According to PET-MAD-S 1.6 (machine-learned potential), alpha-moly disilicide has a minimum optical phonon frequency ω_min at the Γ point (imaginary modes negative) of 270.0 cm^-1.

According to SevenNet-l3i5 (machine-learned potential), CaLaSn2O6 (R32) has a minimum optical phonon frequency ω_min at the Γ point (imaginary modes negative) of -119.4 cm^-1.

Measurements on unstrained BN (F-43m) find an electronic permittivity of 4.5. According to DFT (PBE), w-boron nitride (-2.4% uniaxial deformation along [11-20]) has a minimum optical phonon frequency ω_min at the Γ point (imaginary modes negative) of 472.3 cm^-1 and a relative permittivity εr (electronic contribution, averaged over directions) of 4.606.

According to DFT-LDA, CuPt-ordered In0.5Ga0.5Sb has a minimum optical phonon frequency ω_min at the Γ point (imaginary modes negative) of 36.14 cm^-1.

At the DFT (PBE) level, Ag2ZnSnS4 (AZTS) (I-42m) (shear strain of +5.4% between the [110] and [001] directions) shows a minimum optical phonon frequency ω_min at the Γ point (imaginary modes negative) of 43.83 cm^-1.

According to PET-OMat-S (machine-learned potential), Sc2GaN3 (Immm) (+2.4% uniaxial deformation along [100]) has a minimum optical phonon frequency ω_min at the Γ point (imaginary modes negative) of 106.4 cm^-1.

According to PET-MAD-S 1.6+D3(BJ) (machine-learned potential), InGaSe3 (P63/mmc) has a minimum optical phonon frequency ω_min at the Γ point (imaginary modes negative) of -131.8 cm^-1.

At the optB88-vdW level, WMoS4 (P-6m2) shows a minimum optical phonon frequency ω_min at the Γ point (imaginary modes negative) of 28.56 cm^-1.

At the GFN1-xTB (tight binding) level, ordered In0.5Ga0.5N (P3m1) shows a minimum optical phonon frequency ω_min at the Γ point (imaginary modes negative) of 78.70 cm^-1.

At the DFT-LDA level, Mg4GeBr4 (P-43m) shows a minimum optical phonon frequency ω_min at the Γ point (imaginary modes negative) of -73.23 cm^-1.

According to rVV10, MoSTe (R3m) has a minimum optical phonon frequency ω_min at the Γ point (imaginary modes negative) of 152.7 cm^-1.

According to DFT (PBEsol), Mg2ZnO3 (P-3m1) (+2% equibiaxial strain in (0001), other strain components zero) has a minimum optical phonon frequency ω_min at the Γ point (imaginary modes negative) of 108.1 cm^-1, a relative permittivity εr (electronic contribution, averaged over directions) of 3.563, an orientationally averaged refractive index in the long-wavelength limit of 1.888 and an optical birefringence (extraordinary minus ordinary) of -0.002.

At the DFT (PBEsol) level, rutile nickelous fluoride ((001) plane strained biaxially by +2%) (remark: doubtful) shows a minimum optical phonon frequency ω_min at the Γ point (imaginary modes negative) of 104.7 cm^-1.

At the DFT (PBE) level, a sheet of WMoTe4 shows a minimum optical phonon frequency ω_min at the Γ point (imaginary modes negative) of 71.48 cm^-1.

At the MACE-MPA-0 (machine-learned potential) level, Ba2FeNbO6 (barium ferroniobate) (Fm-3m) shows a minimum optical phonon frequency ω_min at the Γ point (imaginary modes negative) of 114.7 cm^-1.

At the DFT-LDA level, SnSiGe2 (P3m1) (+1% biaxial strain in the (0001) plane) shows a minimum optical phonon frequency ω_min at the Γ point (imaginary modes negative) of 47.18 cm^-1.

At the MACE-MPA-0 (machine-learned potential) level, La2RuAlO6 (Fm-3m) shows a minimum optical phonon frequency ω_min at the Γ point (imaginary modes negative) of -207.2 cm^-1.

According to DFT (PBEsol), ordered Ga0.5In0.5P0.5Sb0.5 (Pmm2) has a minimum optical phonon frequency ω_min at the Γ point (imaginary modes negative) of 50.31 cm^-1.

At the MACE-MPA-0 (machine-learned potential) level, ScAlSi2O7 (C2) shows a minimum optical phonon frequency ω_min at the Γ point (imaginary modes negative) of 104.5 cm^-1.

According to PET-MAD-S 1.6 (machine-learned potential), BaCu2S2 (I4/mmm) (-1% uniaxial deformation along [100]) has a minimum optical phonon frequency ω_min at the Γ point (imaginary modes negative) of 75.05 cm^-1.

At the PET-OMat-S (machine-learned potential) level, ordered VSn0.5Si0.5H (Pmm2) shows a minimum optical phonon frequency ω_min at the Γ point (imaginary modes negative) of -236.7 cm^-1.

At the PET-OMAD-S+D3(BJ) (machine-learned potential) level, InSc2Al3N6 (Amm2) shows a minimum optical phonon frequency ω_min at the Γ point (imaginary modes negative) of 83.35 cm^-1.

According to r2SCAN meta-GGA, TiW2 (Fmmm) has a minimum optical phonon frequency ω_min at the Γ point (imaginary modes negative) of 122.4 cm^-1.

According to SevenNet-l3i5 (machine-learned potential), Na2Sn2O5 (P4/mmm) has a minimum optical phonon frequency ω_min at the Γ point (imaginary modes negative) of 16.95 cm^-1.